Computed values

Lu2O5Se (Cc, #9) was studied in r2SCAN+rVV10, where its volume per atom equals 13 Å3/atom. FeBi2AgS5 (P2/m, #10) was studied in r2SCAN meta-GGA, where its volume per atom equals 25 Å3/atom. Ag2Cs2F13 (C2, #5) was studied in r2SCAN meta-GGA, where its volume per atom equals 18 Å3/atom. Within r2SCAN meta-GGA, AgTe3 (Im-3m, #229) is found to have a volume per atom of 29 Å3/atom. When AgTe3 (R3m) is measured, the volume is 28.44 Å³/atom (diffraction). Within DFT (PBE), Sn2AuKSb (I4mm, #107) is found to have a volume per atom of 30 Å3/atom. Within r2SCAN+D4, (C2H6SBr)2(TeBr6) (P-1) is found to have a volume per atom of 19 Å3/atom. HfNi6Si (P4/mmm) was studied in r2SCAN meta-GGA, where its volume per atom equals 11 Å3/atom. IrInS3 (R-3, #148) (spin-unpolarized) was studied in r2SCAN meta-GGA, where its volume per atom equals 19 Å3/atom.